DFT results

| Compound | Symmetry | System | Theory | Remark | Result | measured |
|---|---|---|---|---|---|---|
| MgV$_{2}$S$_{3}$ | #167 | - | r²SCAN | - | magnetic moment 0.00 μB per atom | - |
| Nb$_{4}$Si$_{3}$ | #15 | - | r²SCAN | - | volume 16.0 Å³ per atom | - |
| RbKBa$_{5}$MgFe$_{4}$W$_{2}$O$_{19}$ | #186 | - | r²SCAN | - | formation energy -2.50 eV per atom | - |
| indium antimonate | #14 | nonmagnetic calculation | r²SCAN | - | volume 12.0 Å³ per atom | - |
| Ca$_{2}$ZrS$_{4}$ | #65 | - | AFQMC on cohesion (against r2SCAN+rVV10) | - | correction by AFQMC to the cohesive energy -0.15 eV per atom | - |
| MgZnTe2 | I-42d | - | r²SCAN | - | formation energy -0.80 eV per atom | - |
| Sc$_{2}$TiO$_{5}$ | #12 | - | r2SCAN+U | - | formation energy -3.57 eV per atom | - |
| Co$_{2}$RuO$_{4}$ | #74 | - | r2SCAN+U | - | volume 10.9 Å³ per atom | - |
| YScO$_{2}$ (10$\bar{1}$4) surface | #166 | - | r²SCAN | - | surface energy 1.02 J/m² | - |
| HfZnP | #11 | - | r2SCAN+rVV10 | - | magnetic moment 0.00 μB per atom | - |
| Ag4TeO5 | I4/m | - | r²SCAN | - | density 7.72 g/cm³; energy above competing phases 18 meV/atom; cohesive energy 3.33 eV/atom | - |
| Zr$_{3}$O (2$\bar{1}$$\bar{1}$3) surface | #148 | - | r²SCAN | - | work function 3.56 eV | - |
| GeRu$_{2}$O$_{6}$ | #71 | - | r²SCAN | - | volume 9.1 Å³ per atom | - |
| ThFe10Ge2 | Immm | - | r²SCAN | - | formation energy -0.11 eV per atom | - |
| ZnBeMo2N4 | P3m1 | - | HSE | - | calculated band gap 1.01 eV | - |
| SrCuSF | #129 | - | HSE | - | calculated band gap 2.87 eV | band gap = 3.1 eV |
| Ga2TaTe5 | P-1 | - | r2SCAN+rVV10 | - | formation energy -0.34 eV per atom | - |
| ScHfSi | I4/mmm | - | r²SCAN | - | formation energy -0.60 eV per atom | - |
| MnIr2O5 | P63/mmc | - | r2SCAN+U | - | magnetic moment 0.00 μB per atom | - |
| TlCu3Ti2Te5 | Cmcm | double counting: fixed, bands: r2scan, kelvin: 600 | r2SCAN+DMFT at 600 K with a fixed double counting | - | magnetic ions' share of the states at the poorer edge of the gap by DMFT, taken as 0 if there is no gap or a wide band sets it 0.00 % | - |
| wurtzite manganese monoselenide | - | - | a test of r2SCAN's magnetic order (no splitting calculated) | not an altermagnet | mean altermagnetic splitting in HSE06 0.000 eV | - |
| PrZn3WN5 | P21 | - | r²SCAN | - | volume 14.4 Å³ per atom | - |
| Cu$_{5}$In$_{3}$ | #6 | - | r²SCAN | - | magnetic moment 0.00 μB per atom | - |
| BaTeO3 | P21/m | - | HSE | - | magnetic moment 0.00 μB per atom | - |